Calculated properties

r2SCAN meta-GGA gives rutile O2V (space group P4_2/mnm) (remark: without LO-TO splitting) a highest Γ-point phonon frequency of 645 cm-1. In the lab, O2V (low-temperature phase, P21/c) shows a highest zone-centre phonon of 710 cm⁻¹ (infrared-active, E perpendicular to a_m, infrared spectroscopy).
DFT (PBEsol) predicts that Hf3C (space group Immm) (remark: without LO-TO splitting) has a highest Γ-point phonon frequency of 606 cm-1.
r2SCAN+D4 gives hexagonal GaO3PSr3 (space group P6_3/mmc) (remark: without LO-TO splitting) a highest Γ-point phonon frequency of 818 cm-1.
DFT (PBEsol) gives tetragonal Li2MgSnTe4 (space group I-4) (remark: without LO-TO splitting) a highest Γ-point phonon frequency of 331 cm-1.
r2SCAN+D3(BJ) gives rhombohedral AlBiO3 (space group R-3) (fixed BiGaO3 cell) (remark: without LO-TO splitting) a highest Γ-point phonon frequency of 708 cm-1.
rVV10 predicts that rhombohedral As2S2Se (space group R-3m) (remark: without LO-TO splitting) has a highest Γ-point phonon frequency of 299 cm-1.
PET-OMat-S (machine-learned potential) predicts that SrAu2InSn (space group Imm2) (remark: without LO-TO splitting) has a highest Γ-point phonon frequency of 167 cm-1.
r2SCAN meta-GGA predicts that hexagonal Ru3W (space group P6_3/mmc) (remark: without LO-TO splitting) has a highest Γ-point phonon frequency of 250 cm-1.
HSE06+D3(BJ) predicts that 1T-SiTe2 (space group P-3m1) (remark: without LO-TO splitting) has a highest Γ-point phonon frequency of 365 cm-1.
r2SCAN meta-GGA predicts that monoclinic B2O4SSc2Se (space group Cm) (remark: without LO-TO splitting) has a highest Γ-point phonon frequency of 1512 cm-1.
HSE06 hybrid DFT gives orthorhombic LaScSi2 (space group Amm2) (remark: without LO-TO splitting) a highest Γ-point phonon frequency of 356 cm-1.
DFT (PBEsol) gives tetragonal Li2O (space group P4_2/mnm) (remark: without LO-TO splitting) a highest Γ-point phonon frequency of 702 cm-1. As measured, Li2O (antifluorite, Fm-3m) has a highest zone-centre phonon of 520 cm⁻¹ (powder, Raman spectroscopy).